When LaNi2P2 (I4/mmm) (-1% biaxial strain in the (001) plane) is calculated with GGA-PBEsol, the volume per atom is 14.8 Å³ per atom. In experiments on unstrained LaNi2P2 (I4/mmm), the volume is 15.47 Å³/atom (diffraction).

We ran SCAN on MoNbP₃Ta (Cm) (remark: doubtful: it includes the strain energy of another functional's geometry) and found that its formation energy is -0.88 eV/atom.

When Al₄In₂N₃Sb₃ (P3m1) is calculated with GGA-PBEsol, the formation energy is 0.02 eV/atom.

We ran WC on CdTe (Cm) and found that its volume per atom is 34.4 Å³ per atom. In experiments on CdTe (F-43m), the volume is 34.01 Å³/atom (diffraction).